Q: What does mBEEF give for rutile-type SiO₂ (-1% uniaxial strain parallel to [100])?
A: The computed band-gap energy is 6.65 eV.
As measured, unstrained SiO2 (P42/mnm) has an optical gap of 8.75 eV (single crystal, 290 K, optical absorption threshold).

Q: What does hybrid DFT (HSE06) give for SrTa₂S₅O (Cm)?
A: The computed band-gap energy is 2.14 eV.

Q: What does DFT (r2SCAN) give for CuCdAlS3 (Cm)?
A: The computed band-gap energy is 1.08 eV.

Q: What does hybrid DFT (HSE06) give for InGa₃P₂As₂ (P3m1) (under an applied pressure of 2 GPa)?
A: The computed band-gap energy is 1.44 eV.

Q: What does hybrid DFT (HSE06) give for TiNi₂As₂ (P3̄m1)?
A: The computed band-gap energy is 0.00 eV.

Task: estimate the OFR2 result for ordered Ta₀.₆Nb₀.₄ (R3̄m) (in the Ta₃Mo₂ lattice).
Answer: computed band-gap energy 0.00 eV

Task: estimate the DFT-LDA result for In4Se3S (R3m) (at 2 GPa).
Answer: computed band-gap energy 0.33 eV

Q: What does DFT (r2SCAN) give for RbK2LaCl6 (R3) (+3% uniaxial strain along [0001])?
A: The computed band-gap energy is 5.29 eV.

Task: estimate the MGGAC result for CsYHgBr6 (P312) (at 1 GPa).
Answer: computed band-gap energy 3.16 eV

Task: estimate the B3PW91 result for KNaTeBr₆ (P312) (+1% uniaxial strain parallel to [112̄0]).
Answer: computed band-gap energy 3.70 eV

Task: estimate the SCAN0 result for Cd4SSeTe2 (P-42m).
Answer: computed band-gap energy 2.08 eV

Task: estimate the DFT (r2SCAN) result for K₂YRuO₆ (Fm3̄m).
Answer: computed band-gap energy 0.00 eV

Task: estimate the hybrid DFT (HSE06) result for W4Se5Te3 (P3m1) (+3% uniaxial strain along [1-100]).
Answer: computed band-gap energy 0.63 eV

Task: estimate the hybrid DFT (HSE06) result for Sr₂AlAsO₆ (Fm3̄m) (+2% [111] uniaxial strain, lateral dimensions fixed).
Answer: computed band-gap energy 3.03 eV

Q: What does DD-RSH-CAM give for Ba₂Ca₂SiGeSe₈ (Pm)?
A: The computed band-gap energy is 3.23 eV.

Task: estimate the hybrid DFT (HSE06) result for Ca₂Bi₂AlBO₈ (Cm).
Answer: computed band-gap energy 4.23 eV

Q: What does hybrid DFT (HSE06) give for AuPAs (P3m1)?
A: The computed band-gap energy is 0.00 eV.

Task: estimate the WC result for Ba₂SrNa (F4̄3m) (in the Ba₂SrCa lattice).
Answer: computed band-gap energy 0.00 eV

Q: What does DFT (r2SCAN) give for Nb₂NiAl₃ (R3̄m)?
A: The computed band-gap energy is 0.00 eV.

Task: estimate the r²SCAN+rVV10 result for AuCu3O2 (P2).
Answer: computed band-gap energy 0.61 eV

Task: estimate the DFT (PBEsol) result for TaNbPt₂Au₈ (C2/m) (in the TaNbPt₂Pd₈ lattice).
Answer: computed band-gap energy 0.00 eV

Task: estimate the DFT (PBEsol) result for Ga₃AlPAs₃ (Pmm2).
Answer: computed band-gap energy 0.99 eV

Q: What does SCAN give for Ir₂CuZn₃ (Cmmm) (in the Ir₂AuZn₃ lattice)?
A: The computed band-gap energy is 0.00 eV.

Q: What does PBE0+SOC give for stannite Cu2CdGeSe4 (I-42m) (-1.2% biaxial strain in the (001) plane)?
A: The computed band-gap energy is 1.52 eV.
Measurements on unstrained Cu2CdGeSe4 (α, stannite type, I-42m) find a band gap of 1.2 eV.

Q: What does DFT (r2SCAN) give for Sr₂HgO₂Cl₂ (C2/m) (-0.5% (001) biaxial strain)?
A: The computed band-gap energy is 3.96 eV.

Q: What does hybrid DFT (HSE06) give for AlPO₄ (Cmmm)?
A: The computed band-gap energy is 5.29 eV.
When AlPO4 (phase not stated) is measured, the optical gap is 8.1 eV.

Task: estimate the rMS-RPBEl result for Pd₃InSn₂ (Cmmm).
Answer: computed band-gap energy 0.00 eV

Task: estimate the HISS result for InCl₂Br (C2/m).
Answer: computed band-gap energy 4.88 eV

Q: What does hybrid DFT (HSE06) give for In₂AlGaS₄ (Cm) (-0.5% (010) biaxial strain)?
A: The computed band-gap energy is 1.49 eV.

Task: estimate the hybrid DFT (HSE06) result for Cs₄Ag₂TaNbSe₈ (F222).
Answer: computed band-gap energy 2.76 eV

Q: What does MS1 give for Ti4S5Te3 (P3m1) (-1.2% uniaxial strain along [11-20])?
A: The computed band-gap energy is 0.00 eV.

Task: estimate the hybrid DFT (HSE06) result for GaNbO4 (I-4).
Answer: computed band-gap energy 6.57 eV